{"compound": "monoclinic Mn6VLuO12", "space_group": "C2/m", "method": "r²SCAN", "net magnetic moment μ [Bohr magnetons per atom]": 1.3}
{"compound": "cubic Co3Fe", "space_group": "Pm-3m", "method": "r²SCAN", "net magnetic moment μ [Bohr magnetons per atom]": 2.0}
{"compound": "tetragonal Ni6FeMn", "space_group": "P4/mmm", "system": "-3.6% biaxial strain in the (001) plane, other dimensions held", "method": "GGA-PBEsol", "net magnetic moment μ [Bohr magnetons per atom]": 1.2}
{"compound": "tetragonal Co7Fe", "space_group": "P4/mmm", "system": "-1% uniaxial strain along [100]", "method": "GGA-PBE", "net magnetic moment μ [Bohr magnetons per atom]": 1.7}
{"compound": "monoclinic CoMnAs4", "space_group": "P2/m", "system": "-1% biaxial strain in the (001) plane", "method": "GGA-PBEsol", "net magnetic moment μ [Bohr magnetons per atom]": 0.1}
{"compound": "tetragonal Sn2Al2FeMn", "space_group": "P-4m2", "system": "-3.6% biaxial strain in the (001) plane", "method": "DFT-LDA", "net magnetic moment μ [Bohr magnetons per atom]": 0.4}
{"compound": "hexagonal Co3Cu", "space_group": "P-6m2", "system": "at 20 GPa", "method": "GGA-PBEsol", "net magnetic moment μ [Bohr magnetons per atom]": 0.0}
{"compound": "cubic FeNi", "space_group": "Pm-3m", "system": "on the lattice of NiZn", "method": "PW91", "net magnetic moment μ [Bohr magnetons per atom]": 1.8, "lab value": "unstrained Fe0.5Ni0.5 (alloy, Fm-3m): saturation moment per atom 1.56 μB (single crystal, 300 K, disordered, volume magnetization)"}
{"compound": "cubic MoMnBa2O6", "space_group": "Fm-3m", "method": "PBE+U", "net magnetic moment μ [Bohr magnetons per atom]": 0.5}
{"compound": "rhombohedral SnFe6LiGe3", "space_group": "R3m", "system": "-2.4% biaxial strain in the (0001) plane", "method": "MS2", "net magnetic moment μ [Bohr magnetons per atom]": 0.8}
{"compound": "trigonal Mn2CaP2", "space_group": "P-3m1", "method": "GGA-PBEsol", "net magnetic moment μ [Bohr magnetons per atom]": 0.7}
{"compound": "rhombohedral iron(III) bromide", "space_group": "R-3", "method": "HSE03", "net magnetic moment μ [Bohr magnetons per atom]": 0.0}
{"compound": "melilite-type CoCa2Si2O7", "system": "spins alternating (100) planes", "method": "DFT-LDA", "net magnetic moment μ [Bohr magnetons per atom]": 0.0}
{"compound": "tetragonal PtCo3Fe4", "space_group": "P4/mmm", "system": "+2% biaxial strain in the (100) plane", "method": "GGA-PBE", "net magnetic moment μ [Bohr magnetons per atom]": 2.1}
{"compound": "monoclinic VNb3Ti2N6", "space_group": "Cm", "method": "r²SCAN", "net magnetic moment μ [Bohr magnetons per atom]": 0.1}
{"compound": "rhombohedral Sn2Co3S2", "space_group": "R-3m", "system": "+4.5% biaxial strain in the (10-10) plane", "method": "optB88-vdW", "net magnetic moment μ [Bohr magnetons per atom]": 0.1, "lab value": "Sn2Co3S2 (R-3m): net moment 0.129 μB/atom (roughly, at 2 K, by SQUID magnetometry, on a single crystal)"}
{"compound": "hexagonal TiCsBr3", "space_group": "P63/mmc", "system": "+3% biaxial strain in the (0001) plane", "method": "DFT-LDA", "remark": "doubtful: the k-mesh, or the interpolation on it, may be too coarse", "net magnetic moment μ [Bohr magnetons per atom]": 0.2}
{"compound": "trigonal FeVC", "space_group": "P3m1", "system": "-0.8% uniaxial strain along [0001]", "method": "revPBE", "net magnetic moment μ [Bohr magnetons per atom]": 0.4}
{"compound": "tetragonal AlNiCoMn", "space_group": "P4mm", "method": "GGA-PBE", "net magnetic moment μ [Bohr magnetons per atom]": 1.1, "lab value": "AlNiCoMn (alloy, Pm-3m): saturation moment per atom 1.175 μB (5 K, magnetisation isotherm to 50 kOe)"}
{"compound": "Ru2Co3Ni3", "space_group": "P-4m2", "method": "MS2", "net magnetic moment μ [Bohr magnetons per atom]": 1.2}
{"compound": "rhombohedral Co3Ru4", "space_group": "R-3m", "method": "r²SCAN", "net magnetic moment μ [Bohr magnetons per atom]": 1.0}
{"compound": "trigonal Co2PtMn3Sb3", "space_group": "P3m1", "method": "GGA-PBE", "net magnetic moment μ [Bohr magnetons per atom]": 1.1}
{"compound": "trigonal AlCoCu2", "space_group": "P-3m1", "system": "+1.5% uniaxial strain along [0001]", "method": "GGA-PBE", "net magnetic moment μ [Bohr magnetons per atom]": 0.0}
{"compound": "CoPdCu", "space_group": "P-3m1", "system": "-1.5% biaxial strain in the (0001) plane", "method": "LAK", "net magnetic moment μ [Bohr magnetons per atom]": 0.7}